DFT results

| Compound | Symmetry | Case | Functional | Remark | Result | experiment |
|---|---|---|---|---|---|---|
| ThCr2Si2-type Co2Si2Sm(001) slab | - | NSP calculation | DFT (r2SCAN) | - | surface energy γ 1.72 J/m2 | - |
| rhombohedral perovskite lanthanum aluminate | - | - | hybrid DFT (HSE06) | - | calculated direct band gap 5.34 eV | band gap = 5.6 eV (single crystal, optical measurement) |
| monoclinic Ba8O72Te7TiW16 | Cm, #8 | - | DFT (r2SCAN) | - | formation enthalpy -2.35 eV/atom | - |
| orthorhombic chromium vanadate | Cmcm, #63 | - | DFT (r2SCAN) | - | formation enthalpy -2.50 eV/atom | - |
| orthorhombic CaO4Rh2 | Pnma, #62 | compare: elements | DFT (LDA) | - | LDA equilibrium volume 10.32 Å3/atom; E_f (LDA) -1.764 eV/atom | volume = 10.48 Å³/atom (diffraction) |
| orthorhombic BiInO2 | Imma, #74 | - | r2SCAN+rVV10 | - | K0 34 GPa | - |
| trigonal K16Na16O48Te15Ti | P3, #143 | - | DFT (r2SCAN) | - | formation enthalpy -1.64 eV/atom | - |
| hexagonal Mg3BN3 (magnesium boron nitride) | P6_3/mmc, #194 | Cu_i | a hydrogen-like model (on r2SCAN's band mass) | a hydrogen-like estimate | donor CTL below the CB minimum 0.07 eV | - |
| trigonal Hf5O36Sr24Ti | P-3, #147 | - | r2SCAN0 | - | ρ 5.94 g/cm³; signed distance to the hull of all other phases (positive above) 70 meV atom⁻¹ | - |
| tetragonal BrCl2CsHg | P4/mmm, #123 | - | r2SCAN+rVV10 | - | K0 35 GPa | - |
| tetragonal BaNbO6SrZr | P4mm, #99 | - | DFT (r2SCAN) | - | G-modulus 93 GPa; Young's modulus 236 GPa | - |
| orthorhombic ordered Hf0.5Zr1.5Si | Fmm2, #42 | - | r2SCAN+rVV10 | - | G-modulus 101 GPa; Young's modulus 243 GPa | - |
| orthorhombic CrK2O4Rb | Fmm2, #42 | - | r2SCAN+U | the magnetic order is undecided | maximum atomic magnetic moment μ_max 0.77 μ_B; magnetic polarization J 0.00 T; energetic preference for ferromagnetism over the lowest-lying alternative ordering 0.0 meV per magnetic atom | - |
| LaPt2Al2 | P4/nmm | (103) surface | DFT (PBEsol) | - | work function Φ 3.95 eV | - |
| tetragonal ordered Hf0.5Ti0.5N | P4/mmm, #123 | dilute C impurity | DFT (r2SCAN) | - | solution energy of C on the N site -1.51 eV; ΔH_sol(C on N site) at saturation 0.01 eV; relaxation volume of C on the N site 1.5 Å3 | - |
| tetragonal LiAlO2 (lithium aluminate) | I4_1/amd, #141 | - | DFT (r2SCAN) | - | total magnetic moment per atom 0.00 μ_B/atom | - |
| rhombohedral In2NSc2 | R-3m, #166 | - | RPA on RPBE's orbitals, for r2SCAN+rVV10's lowest face | - | RPA surface energy 0.86 J/m2 | - |
| monoclinic AsSeTe | C2/m, #12 | - | hybrid DFT (HSE06) | - | calculated band gap Eg 0.44 eV | - |
| hexagonal CuKTe(11-23) slab | P6_3/mmc, #194 | - | DFT (r2SCAN) | - | surface energy γ 0.37 J/m2 | - |
| cubic CoCu2O4 | Fd-3m, #227 | - | r2SCAN+U+rVV10 | - | formation enthalpy -0.82 eV/atom | - |
| monoclinic Sc2Si4Ti3 | P2_1/c, #14 | - | DFT (r2SCAN) | - | crystal elongation from the Wulff construction 1.02; Wulff shape flatness 1.08; Wulff area fraction of the main facet family 18 %; Wulff-shape surface energy Σγ_hkl A_hkl/ΣA_hkl 1.94 J/m2; energy of formation of a 5 nm nanocrystal -0.622 eV/atom; sphericity Ψ of the equilibrium particle shape 0.96 | - |
| trigonal CaCu2S2 | P-3m1, #164 | - | hybrid DFT (HSE06) | - | calculated direct band gap 2.48 eV | - |
| hexagonal Al3Ge2PdSc3(10-10) slab | P-62m, #189 | - | r2SCAN+rVV10 | - | work function Φ 3.39 eV | - |
| monoclinic Ag16Cd7Ge8MoSe24Te8 | Cm, #8 | - | r2SCAN+rVV10 | - | formation enthalpy -0.25 eV/atom | - |
| monoclinic FeTiO3 (iron(II) titanate) | Cc, #9 | - | r2SCAN+U | the crystal is unstable | decomposition energy per O2 released 5.86 eV per molecule | - |
| HfTi3N | C2/m | - | DFT (r2SCAN) | - | G-modulus 78 GPa; Young's modulus 197 GPa | - |
| γ-yttrium disilicate(010) slab | - | - | DFT (r2SCAN) | - | surface energy γ 1.18 J/m2 | - |
| La4Mg | I4/mmm | (001) surface | RPBE | relaxed again to a volume 10% larger than its try's | DFT-RPBE adsorption energy E_ads of H -0.59 eV | - |
| monoclinic GaMg2N4Sb | Pc, #7 | - | r2SCAN+rVV10 | - | K0 145 GPa | - |
| monoclinic ordered ZnSnAs0.5P1.5 | C2, #5 | - | DFT (r2SCAN) | - | formation energy E_f of the most favorable swap defect between two different elements 0.74 eV | - |
| Ba3Ru2O9 | R-3m | - | r2SCAN+U | - | K0 106 GPa | - |
| orthorhombic Ba3Bi4Pt4(015) slab | Immm, #71 | - | DFT (r2SCAN) | - | work function Φ 3.52 eV | - |